Q: What does SevenNet-0+D3(BJ) (machine-learned potential) give for Ca5N2SeS (Cm)?
A: The enthalpy of formation is -1.46 eV atom⁻¹.

Q: What does GGA-PBEsol give for orthorhombic Ag2 Co3 Rh1 (Amm2, #38)?
A: The enthalpy of formation is 0.36 eV atom⁻¹.

Q: What does RPA@r2SCAN give for tetragonal Al1 Ga2 In1 P4 (I-4, #82)?
A: The enthalpy of formation is -0.54 eV atom⁻¹.

Task: estimate the r2SCAN+D4 result for monoclinic C20H18 (C2, #5).
Answer: enthalpy of formation -0.05 eV atom⁻¹

Task: estimate the SevenNet-0 (machine-learned potential) result for orthorhombic Cd1 Cu2 Hf1 Se4 (Aem2, #39).
Answer: enthalpy of formation -0.55 eV atom⁻¹

Task: estimate the r²SCAN result for trigonal F6 In1 Na1 Sn1 (P312, #149).
Answer: enthalpy of formation -2.63 eV atom⁻¹

Q: What does r²SCAN give for triclinic K1 O4 Se1 (P-1, #2)?
A: The enthalpy of formation is -1.05 eV atom⁻¹.

Task: estimate the TM result for orthorhombic Ca2 In1 La1 S4 (Imma, #74) (Imma order with 46% unlike pairs) (remark: doubtful: it includes the strain energy of another functional's geometry).
Answer: enthalpy of formation -1.79 eV atom⁻¹

Q: What does GGA-PBEsol give for trigonal Ag3 Sb2 Y1 (P-3m1, #164)?
A: The enthalpy of formation is -0.35 eV atom⁻¹.

Task: estimate the r²SCAN result for MgCd2Zn2O5 (I-4m2).
Answer: enthalpy of formation -1.69 eV atom⁻¹

Q: What does TM give for L21 TiRu2Al?
A: The enthalpy of formation is -0.75 eV atom⁻¹.

Q: What does PET-OMAD-S (machine-learned potential) give for rhombohedral Ag1 Bi1 Te2 (R3m, #160)?
A: The enthalpy of formation is 0.04 eV atom⁻¹.

Q: What does LAK give for tetragonal Cr3 Ta2 (I4/mmm, #139) (remark: doubtful: it includes the strain energy of another functional's geometry)?
A: The enthalpy of formation is 0.35 eV atom⁻¹.

Task: estimate the rSCAN result for tetragonal Ge1 Sb1 Te2 Zr2 (P-4m2, #115) (remark: doubtful: it includes the strain energy of another functional's geometry).
Answer: enthalpy of formation -0.82 eV atom⁻¹

Task: estimate the rVV10 result for Ge4H6Cl10Si4 (P-1).
Answer: enthalpy of formation -0.65 eV atom⁻¹

Task: estimate the PET-OMAD-S (machine-learned potential) result for Al4NP2As (Pm).
Answer: enthalpy of formation -0.59 eV atom⁻¹

Q: What does TPSS give for tetragonal Ca1 Cu1 Te2 (P4/mmm, #123)?
A: The enthalpy of formation is -0.59 eV atom⁻¹.

Q: What does WC give for LiZnAs (P63mc)?
A: The enthalpy of formation is -0.49 eV atom⁻¹.

Task: estimate the GGA-PBEsol result for monoclinic Pb5 S3 Se2 Sn1 Te1 (Cm, #8).
Answer: enthalpy of formation -0.48 eV atom⁻¹

Q: What does SG4 give for WCu6Al5 (Cmmm)?
A: The enthalpy of formation is -0.07 eV atom⁻¹.

Q: What does AM05 give for orthorhombic Hf1 O4 Ti1 (Pmmn, #59) (remark: doubtful: it includes the strain energy of another functional's geometry)?
A: The enthalpy of formation is -3.23 eV atom⁻¹.
Experiment gives Hf1 O4 Ti1 (orthorhombic alpha-PbO2 type, disordered, Pbcn) a formation enthalpy of -2034 kJ/mol (powder, 298 K, oxide-melt solution calorimetry with tabulated oxide enthalpies).

Q: What does GGA-PBEsol give for hexagonal Cr1 Mo2 N1 (P6_3/mmc, #194)?
A: The enthalpy of formation is 0.05 eV atom⁻¹.

Task: estimate the PET-OMat-S (machine-learned potential) result for monoclinic Ag3 Bi2 Cu3 Sn2 (Pm, #6).
Answer: enthalpy of formation 0.09 eV atom⁻¹

Q: What does GGA-PBEsol give for NiIn4Ag (P4/mmm)?
A: The enthalpy of formation is 0.00 eV atom⁻¹.

Q: What does LDA give for L12 FePd3 (remark: doubtful: it includes the strain energy of another functional's geometry)?
A: The enthalpy of formation is -0.01 eV atom⁻¹.
Experiment gives FePd3 (Pm-3m) a formation enthalpy of -63.99 kJ/mol, or -0.1658 eV/atom (high-temperature direct synthesis calorimetry).

Task: estimate the r²SCAN result for SrIn2CdCl6 (R3).
Answer: enthalpy of formation -1.60 eV atom⁻¹

Task: estimate the GGA-PBEsol result for Sc2FeSn4Ge2 (I4/mmm).
Answer: enthalpy of formation -0.23 eV atom⁻¹

Q: What does r²SCAN give for tetragonal Cu2 La2 S5 (P4_2/m, #84)?
A: The enthalpy of formation is -1.44 eV atom⁻¹.

Task: estimate the rev-vdW-DF2 result for Cs2PtF6 (P-3m1).
Answer: enthalpy of formation -2.25 eV atom⁻¹

Task: estimate the SCAN result for LaPd6Pb (P4/mmm) (remark: doubtful: it includes the strain energy of another functional's geometry).
Answer: enthalpy of formation -0.54 eV atom⁻¹

Task: estimate the MACE-MPA-0 (machine-learned potential) result for CoAu5In2 (Pmm2).
Answer: enthalpy of formation 0.00 eV atom⁻¹

Task: estimate the r²SCAN result for tetragonal F1 O1 Sm1 (P4/nmm, #129) (remark: doubtful: it includes the strain energy of another functional's geometry).
Answer: enthalpy of formation -3.83 eV atom⁻¹